First-principles data

MgPbO2 (space group Amm2, #38), -1% biaxial strain in the (010) plane / PET-OMAD-S (machine-learned potential) / volume per atom 14.0 Å³/atom
V2MoRu (space group Fm-3m, #225), at 3 GPa / WC / lowest q = 0 optical phonon frequency ν_opt (minus sign if imaginary) 207.0 cm^-1
zinc blende CdS (space group F-43m, #216) / DFT (PBE) (remark: without LO-TO splitting) / highest optical phonon frequency at Γ 216 cm^-1; vs experiment: CdS (F-43m): highest zone-centre phonon 246 cm⁻¹ (film, 4.1 nm, 100 K, in situ resonant Raman)
Cu2O (space group Pn-3m, #224), +3% uniaxial strain along [111] / GW (G0W0 from PBE) / theoretical band gap 1.20 eV; vs experiment: unstrained Cu2O (Pn-3m): band gap 2.0 eV (bulk)
NiAs-type MoN, +1.5% uniaxial strain along [1-100] / PET-MAD-S 1.6 (machine-learned potential) / volume per atom 10.1 Å³/atom; vs experiment: unstrained MoN (P63mc): volume 10.01 Å³/atom (diffraction)
PtNi3GeSi3 (space group Pm, #6) / DFT (PBE) / volume per atom 13.4 Å³/atom
LiC (space group Immm, #71), -1% biaxial strain in the (001) plane / DFT (PBE) / energy difference ΔE with respect to the unstrained lattice 0.922 meV per atom / average in-plane stress (tensile positive) -1.271 GPa
ordered Ba0.5Ca0.5TiO3 (space group Pmm2, #25) / r2SCAN meta-GGA (remark: doubtful: it includes the strain energy of another functional's geometry) / E_f -3.41 eV atom⁻¹
Cd2SiO4 (space group I-42d, #122) / DFT (PBE) / crystal density 5.233 g cm⁻³ / average nearest-neighbor distance 1.821 angstrom / a-axis length 7.662 angstrom / lattice parameter c 6.853 angstrom / ⟨d⟩ from the Cd site to its 4 NNs 2.231 angstrom
ferberite (FeWO4) (space group P2/c), no spin / DFT (PBE) (remark: doubtful) / energy relative to the ferromagnetically initialized state 715.4 meV per Fe atom
rutile-type IrO2 / DFT (PBEsol) / DOS near EF (about ±0.2 eV) 0.483 states/eV per atom / energy per atom referenced to the Pa-3 structure -69.23 meV per atom
GaN, two-dimensional (2D) nanosheet / revPBE+D3 / theoretical band gap 2.44 eV
wurtzite AlAs (space group P63mc, #186), +1.5% uniaxial strain along [1-100] / DFT (PBE) / energy difference ΔE with respect to the unstrained lattice 1.691 meV per atom / stress along the uniaxial loading direction (positive for tension) 1.550 GPa
RbScPBr (space group R3m, #160) / DFT (PBE) / static dielectric constant 14.3
ordered AlTa0.5Nb0.5O4 (space group Cm, #8), +3% uniaxial strain along [100] / AM05 / theoretical direct gap Eg,dir 2.993 eV
ordered MoSe1.25Te0.75 (space group Pm, #6) / PBE+D3(BJ) / lowest q = 0 optical phonon frequency ν_opt (minus sign if imaginary) 29.13 cm^-1
Zr4W3N7 (space group C2/m, #12) / DFT (PBEsol) / E_f -1.16 eV atom⁻¹
V7Os6C8 (space group P6/m) / DFT (PBE) / E_f 0.25 eV atom⁻¹
zinc blende SiC, +3% uniaxial strain along [110], other dimensions held / r2SCAN meta-GGA / energy difference ΔE with respect to the unstrained lattice 13.89 meV per atom / stress along the uniaxial loading direction (positive for tension) 14.64 GPa
ordered Mg0.5Zn0.5O (space group P3m1, #156) / rigid-ion Morse (force field) / energy per atom referenced to the Pmmn structure 95.17 meV per atom
MnSe (space group P63/mmc, #194) / DFT (PBEsol) / volume per atom 17.7 Å³/atom; vs experiment: MnSe (P63mc): volume 24.70 Å³/atom (diffraction)
LaFe2 (space group Fd-3m, #227), spins ferromagnetic / DFT (PBEsol) / a-axis length 7.313 angstrom / crystal density 8.513 g cm⁻³ / average nearest-neighbor distance 2.734 angstrom
HfSe2 (space group I-42d, #122) / r2SCAN meta-GGA (remark: doubtful) / conduction-band effective mass 1.12 mₑ
CsMnF3 (space group Pm-3m, #221), on the lattice of RbMnF3 / DFT (PBEsol) / bulk elastic modulus 89 GPa